First-principles data

sphene (calcium titanium silicate) (C2/c, #15), (100) facet by DFT-r2SCAN => surface energy 0.8 J/m²
B₃₆Sc₈Ti₉W (R-3m, #166) by DFT-PBEsol => bulk modulus 240 GPa
CHf₃Si (Cmcm, #63), cobalt dissolved at low concentration by DFT-r2SCAN => heat of solution of Co 0.64 eV, heat of solution of Co at saturation 1.20 eV, change of volume by one atom of Co -0.4 Å³
pentasulfur hexanitride (001) (C2/c, #15) by r2SCAN+rVV10 => surface energy 0.2 J/m²
Pb₂Pt (100) (I4/mcm, #140) by RPBE => adsorption energy of O by RPBE 0.88 eV, adsorption energy of C by RPBE 3.48 eV, adsorption energy of C less that of O by RPBE 2.599 eV
Cu₃Er₃Sb₄ (I-43d, #220) by DFT-r2SCAN (remark: 4f levels left out) => theoretical band gap 0.5 eV
half-Heusler RuTeZr by DFT-r2SCAN => shear modulus 67 GPa, Young's modulus 174 GPa
LiZnInF6 (P321) by a hybrid's calculation of manganese's light (HSE06 ΔSCF on r2SCAN+U's structure, scaled to measurement) => energy of Mn²⁺'s emission 2.207 eV
NTiZr₂ (Immm, #71) by DFT-r2SCAN => density 5.99 g/cm³, energy above competing phases 31 meV/atom, cohesive energy 6.25 eV/atom, states at Fermi level 0.60 per eV per atom
Fe₂Mg₂O₂₄P₅Ti₂V (P1, #1) by r2SCAN+U => shear modulus 59 GPa, Young's modulus 153 GPa
SbSc₃Te₂ (Immm, #71), sulfur in an interstitial position by r2SCAN+rVV10 => binding energy of one added S atom 0.06 eV, volume that one added S atom takes up 34.2 Å³, change of the cell's net moment with one S atom added 0.00 μB
BaLi₂Se₄Si (100) (I-42m, #121) by DFT-r2SCAN => ionization energy 6.0 eV
LaN₂Ti₂ (Immm, #71) by DFT-r2SCAN => shear modulus 92 GPa, Young's modulus 226 GPa
GeIn₂Te (I-42d, #122) by DFT-PBEsol => magnetic moment 0.0 μB per atom
TiO2-II (Pbcn) by r2SCAN+rVV10 => density 4.35 g/cm³, energy above competing phases -148 meV/atom, cohesive energy 6.92 eV/atom; vs measured: density = 4.329 g/cm³ (TiO2 II (α-PbO2 type)); TiO2 (phase not stated): cohesive energy = 456 kcal/mol (total bonding energy per mole of formula units)
Bi₂Se₅Sn₂ (P-3m1, #164) by DFT-HSE06 => theoretical band gap 0.6 eV